Calculated properties

We ran PET-MAD-S 1.6 (machine-learned potential) on orthorhombic Pb₄Si₄Ge₃C₅ in Imm2 and found that its bulk modulus is 74 GPa.
When a neutral Sc-on-Ru antisite defect in cubic ScNbRuRh in F-43m (vs. pure elements, 32 atoms/cell) is calculated with vdW-DF2 (remark: doubtful: it includes the strain energy of another functional's geometry), the formation energy is 2.2 eV.
When a W atom occupying a Ti lattice site (site 2 of 2) in orthorhombic Ti₃CrN₄ in Pmmm (sublattice concentration 1/12) is calculated with r²SCAN+rVV10, the substitution energy is 3.8 eV.
When a neutral Y vacancy in Y3AgIn5 in P31m (27-atom cell) is calculated with HSE06 hybrid DFT, the density of states within about 0.4 eV of the Fermi level is 0.328 states/eV per atom.
When Sb6Se4Te5 in C2/m is calculated with rVV10, the volume is 32 Å³ per atom.
When a C atom occupying a Se lattice site in tetragonal Zr₃Se₂ in I4/mmm (x_C = 3.85%) is calculated with HISS, the density of states within about 0.4 eV of the Fermi level is 0.295 states/eV per atom.
Experiment gives bulk ZrSe2 (P-3m1) a smallest direct gap of 1.61 eV. We ran HSE06+D3 on a sheet of hexagonal ZrSe₂ (zirconium(IV) selenide) in P6₃mc (3 layers thick) and found that its calculated smallest direct gap is 1.804 eV and its hole mass (harmonic mean over directions) is 0.197 m_e.
When a Bi atom occupying a Cu lattice site in CuAu-type copper indium disulfide (sublattice concentration 1/8) is calculated with HSE06 hybrid DFT (remark: doubtful: it includes the strain energy of another functional's geometry), the substitution energy is 2.8 eV.
We ran SevenNet-0 (machine-learned potential) on tetragonal Y₄Cd₂MgZnAs₄O₄ in I-42m and found that its bulk modulus is 67 GPa.
When rhombohedral Tl₂MnSnCl₆ (11-20) in R-3 (14.8-Å-thick slab) is calculated with r²SCAN+rVV10 (remark: not the ground state; doubtful: the result may have an error that comes from the set-up or the analysis), the largest spin moment on one atom is 4.501 μB.
When trigonal ordered Cs₀.₅Na₂.₅Bi in P3m1 is calculated with r2SCAN meta-GGA (remark: doubtful: it includes the strain energy of another functional's geometry), the formation energy is -0.5 eV per atom.
We ran DFT (PBEsol) on a Pd atom occupying a Co lattice site in tetragonal MgY₂CoC in P4/mmm (x_Pd = 16.7%) and found that its density of states within about 0.4 eV of the Fermi level is 0.627 states/eV per atom.
We ran DFT (PBEsol) on Ni5AuCo2 in I4/mmm and found that its volume is 11 Å³ per atom.
We ran WC on Bi substituting for Cu in delafossite CuAlO2 in R-3m (1 in 13) (remark: doubtful: it includes the strain energy of another functional's geometry) and found that its substitution energy is 1.6 eV.
We ran HSE12 on orthorhombic BaTeI (010) in Immm (16.2-Å-thick slab) and found that its ionization energy is 5.4 eV.
When a neutral Sr-on-Mg antisite defect (next to 8 Mg and 2 Pt) in triclinic SrMg₁₁Pt in P-1 (vs. pure elements, 26 atoms/cell) is calculated with r2SCAN meta-GGA, the formation energy is 1.5 eV.